* indium oxybromide in Pmmn, No. 59: vdW-DF-cx V/N 22.1 Å^3/atom
* iron palladium in R-3m, No. 166, antiferromagnetic order between adjacent (11-20) planes: PBEsol V/N 13.2 Å^3/atom
* Sn2ZrSiO8 in C2/m, No. 12: MACE-MPA-0 (machine-learned potential) V/N 11.5 Å^3/atom
* GeS2 in P42/nmc: r²SCAN+D3(BJ) V/N 22.2 Å^3/atom; vs expt.: GeS2 (I-42d): volume = 22.88 Å³/atom (diffraction)
* Al2O3 in R-3, +2% uniaxial strain along [0001]: MACE-MPA-0+D3(BJ) (machine-learned potential) V/N 9.1 Å^3/atom; vs expt.: unstrained Al2O3 (R-3c): volume = 8.53 Å³/atom (diffraction)
* Al2Ba in P4/nmm, No. 129: PET-OMAD-S (machine-learned potential) V/N 28.0 Å^3/atom
* Ge5C3 in P3m1, No. 156, pressurized to 8 GPa: r²SCAN V/N 14.5 Å^3/atom
* Li4GeSiSe6 in Cm, No. 8: PBE V/N 24.0 Å^3/atom
* ScAlSi2O7 in C2: SevenNet-l3i5 (machine-learned potential) V/N 10.7 Å^3/atom
* LiPt2Ge in Fm-3m: r²SCAN V/N 13.8 Å^3/atom
* NaLiTaNbO6 in R3, +0.5% uniaxial strain along [1-100]: PBE V/N 11.7 Å^3/atom
* ZrNiSi2 in Pmn21, -0.75% biaxial strain in the (100) plane: PBE V/N 14.4 Å^3/atom
* sphalerite-type cadmium telluride, (001) in-plane biaxial strain of -1%: PBEsol V/N 34.0 Å^3/atom; vs expt.: unstrained CdTe (F-43m): volume = 34.01 Å³/atom (diffraction)
* ilmenite cadmium metastannate in R-3, No. 148: PET-OMat-S (machine-learned potential) V/N 13.6 Å^3/atom
* alpha-germanium monotelluride, (11-20) in-plane biaxial strain of +0.8%: PBEsol V/N 26.6 Å^3/atom; vs expt.: unstrained GeTe (Fm-3m): volume = 27.16 Å³/atom (diffraction)
* Co8MoNb2Ta in P-4m2, No. 115: MACE-MPA-0 (machine-learned potential) V/N 12.6 Å^3/atom
* WTiCrN3 in P3m1, No. 156: PBEsol (remark: doubtful) V/N 9.2 Å^3/atom
* HfTiO4 in P21, +0.8% biaxial strain in the (001) plane: PBEsol V/N 10.6 Å^3/atom
* Zr2CB in P4/mmm: r²SCAN V/N 13.9 Å^3/atom
* Zn4S3Se in R-3m, No. 166, pressurized to 1.5 GPa: WC V/N 16.2 Å^3/atom
* sodium niobium oxide in R3m, No. 160, (0001) in-plane biaxial strain of +1.6%: r²SCAN V/N 12.7 Å^3/atom; vs expt.: unstrained NaNbO3 (Pbcm): volume = 11.88 Å³/atom (diffraction)
* SnGe3 in P63mc, No. 186: LDA V/N 25.4 Å^3/atom
* Ru2CaSrO6 in I-42m, No. 121: SevenNet-l3i5 (machine-learned potential) V/N 12.2 Å^3/atom
* PtTiSi in F-43m, No. 216: PBEsol V/N 16.6 Å^3/atom
* Ga4As3Sb in Amm2: vdW-DF-C09 V/N 24.8 Å^3/atom
* Ge2Ga2S5 in P-3m1, No. 164: rev-vdW-DF2 V/N 19.3 Å^3/atom
* zinc sulphide in P63mc, No. 186, relaxed from P63mc polymorph 1: PBE V/N 20.2 Å^3/atom; vs expt.: ZnS (16-layer polytype, P63mc): volume = 19.78 Å³/atom (diffraction)
* PdFe2Cr3O8 in C2/m, No. 12: PBE+U V/N 11.4 Å^3/atom
* barium manganese arsenide in I4/mmm, No. 139, (001) in-plane biaxial strain of -0.5%: CHGNet 0.3.0 (machine-learned potential) V/N 21.5 Å^3/atom
* GaInZn3O6 in R3m, No. 160: SevenNet-l3i5+D3(BJ) (machine-learned potential) V/N 12.4 Å^3/atom
* Sn3GeO8 in Pmmm, No. 47: rigid-ion Morse (force field) V/N 11.3 Å^3/atom
* Ga4TeSe3 in P2/m, No. 10: PBE+D3(BJ) V/N 25.9 Å^3/atom